DFT results

hexagonal Al1 O3 Sc1 in P63/mmc, no. 194 / r2SCAN / mass per unit volume: 3.850 g cm⁻³ / mean nearest-neighbour distance: 1.913 Å / a-axis length: 3.220 Å / lattice constant c: 11.52 Å / avg. NN distance at the Al site (5 neighbors): 1.861 Å; vs observed: Al1 O3 Sc1 (perovskite, Pnma): density 4.28 g/cm³
double perovskite Ba2ScNbO6 / PBE / mass per unit volume: 5.889 g cm⁻³ / mean nearest-neighbour distance: 2.212 Å / a-axis length: 8.308 Å / avg. NN distance at the Sc site (6 neighbors): 2.140 Å; vs observed: a = 8.234 Å (X-ray powder diffraction)
monoclinic S1 Se2 Sn5 Te2 in Cm, no. 8 / PBEsol / mass per unit volume: 6.265 g cm⁻³ / mean nearest-neighbour distance: 2.987 Å / a-axis length: 7.411 Å / lattice constant b: 4.279 Å / lattice constant c: 17.54 Å / cell angle beta (conventional cell): 98.09 °
cubic C3 Sn5 in P-43m, no. 215 / PBEsol / mass per unit volume: 6.555 g cm⁻³ / mean nearest-neighbour distance: 2.317 Å / a-axis length: 5.423 Å / avg. NN distance at the Sn site (4 neighbors): 2.407 Å